We ran r2SCAN shifted to the HSE06 gap on YBiO4 in I41/a and found that its zero-frequency electronic refractive index is 2.24, its optical permittivity ε_opt is 5.01, its n(589 nm) is 2.40, its long-wavelength birefringence is 0.096, its 589 nm birefringence is 0.106 and its threshold energy for direct absorption of 1 per micrometer is 2.54 eV.
We ran r2SCAN+rVV10 on AlNS2Cl6 in P2_1/m and found that its conduction-band density-of-states effective mass is 8.2 mₑ, its electron effective density of states (Nc) at 300 K is 5.9e+20 cm⁻³, its energy difference between the first and second conduction bands is 0.00 eV, its hole mass is 7.2 mₑ, its hole density-of-states effective mass is 6.1 mₑ and its Nv at 300 K is 3.7e+20 cm⁻³.
When Ag7Au3Sn in P3m1 is calculated with HSE06, the computed band-gap energy is 0.00 eV.
We ran HSE06 on TlMnScTe3 in Cmcm and found that its computed band-gap energy is 1.66 eV.
When FeMo3S4 in P-1 is calculated with r2SCAN, the B/G is 2.04, the speed of longitudinal sound waves is 5.21 km s⁻¹, the transverse elastic wave velocity vt is 2.84 km s⁻¹, the average sound speed v_avg is 3.17 km s⁻¹, the TD is 367 K and the minimum lattice thermal conductivity is 0.92 W/mK.
We ran r2SCAN on La6Ni2Cu in Immm and found that its DOS at EF is 0.91 per eV per atom.
We ran r2SCAN on Ta6Mo5Mn in Immm and found that its Ta 5d projected DOS at the Fermi level (states/eV per Ta atom) is 0.43, its Mo 4d projected DOS at the Fermi level (states/eV per Mo atom) is 0.51 and its Mn 3d projected DOS at the Fermi level (states/eV per Mn atom) is 1.14.
When Y6ScZn2 in C2/m is calculated with r2SCAN, the magnetisation μ0M is 0.036 T and the spin polarisation P(EF) is 16 %.
We ran r2SCAN on La6CoRu2Au in R3 and found that its mean net atomic charge of La from Bader analysis is 1.05 e, its mean net atomic charge of Co from Bader analysis is -1.44 e, its mean net atomic charge of Ru from Bader analysis is -1.70 e and its mean net atomic charge of Au from Bader analysis is -1.44 e.
We ran r2SCAN+U+rVV10 on Tl3Mn2I8 in C2/m and found that its unsigned on-site spin magnetic moment (Mn, w/ SOC) is 4.47 Bohr magnetons and its total spin magnetization with SOC is 9.14 μB per formula unit.
We ran r2SCAN+rVV10 on Rb2AgCl3 in Pnma and found that its shear modulus μ is 9.2 GPa, its Young's modulus (Y) is 24.0 GPa, its Poisson's ratio (μ) is 0.31, its ρ_calc is 3.60 g/cm³, its bulk modulus B is 20.9 GPa and its elastic anisotropy (universal index) is 0.38. Measurements on it find a bulk modulus of 19.5 GPa (single crystal, 293 K, single-crystal X-ray diffraction in a diamond anvil cell).
We ran HSE06 on ZnMnSe2 in P3m1 and found that its computed minimum direct band gap is 2.57 eV.
We ran r2SCAN shifted to the HSE06 gap on tetragonal YNbO4 and found that its threshold energy for direct absorption of 1 per micrometer is 5.65 eV, its computed E_onset − Eg is 0.19 eV, its threshold energy for direct absorption of 10 per micrometer is 5.82 eV, its direct contribution to the absorption coefficient at 589 nm is 0.00 per μm and its ideal solar cell efficiency η (thickness L = 0.5 μm, direct absorption) is 0.0 %.
We ran r2SCAN on Mn2Fe3Ge in I4_1/amd and found that its unsigned quadrupole coupling constant (QCC) of Ge is 2.76 MHz and its maximum germanium nuclear quadrupole resonance (NQR) frequency is 0.459 MHz.
We ran HSE06 on GaSiSe in R-3m and found that its computed minimum direct band gap is 1.56 eV and its computed band gap with SOC is 1.55 eV.
When Ag2SnSe3 in Fdd2 is calculated with r2SCAN+rVV10, the centroid of the occupied Se 4p PDOS (E_VBM = 0) is -2.97 eV.
When half-Heusler TiPdSb is calculated with r2SCAN, the density of states at the Fermi level with spin-orbit coupling is 0.70 per eV per atom.
When RaPbBr4 in P4/mmm is calculated with r2SCAN+rVV10, the mean net atomic charge of Ra from Bader analysis is 1.60 e, the mean net atomic charge of Pb from Bader analysis is 1.28 e and the mean net atomic charge of Br from Bader analysis is -0.72 e.
When BaPt2Si2 in C2/m is calculated with r2SCAN, the interband contribution to ε2 at 3 eV is 8.7 and the interband contribution to ε2 at 5 eV is 6.5.
When La6Ru2In in C2/m is calculated with r2SCAN, the Drude plasma energy ħΩ_p is 2.95 eV, the √⟨v_F²⟩ is 3.30 ×10⁵ m/s, the ρ0 × λ is 19.4 ×10⁻¹⁶ Ω m², the minimum unscreened plasma frequency is 2.76 eV, the maximum plasma frequency is 3.07 eV and the ρλ along the most favorable axis is 17.6 ×10⁻¹⁶ Ω m².
We ran HSE06 on C12H8Br2N4Ni in Pnnm and found that its computed minimum direct band gap is 3.06 eV.
When LaBC in P2_12_12_1 is calculated with r2SCAN, the E_form is -0.49 eV per atom.
We ran r2SCAN+rVV10 shifted to the HSE06 gap on K2ThGeTe4 in P2/m and found that its zero-frequency electronic refractive index is 2.87, its optical permittivity ε_opt is 8.21, its n(589 nm) is 3.51, its long-wavelength birefringence is 0.415, its 589 nm birefringence is 0.880 and its threshold energy for direct absorption of 1 per micrometer is 2.17 eV.
We ran r2SCAN on Y4NiB14 in P4/mnc and found that its DOS at EF is 0.13 per eV per atom.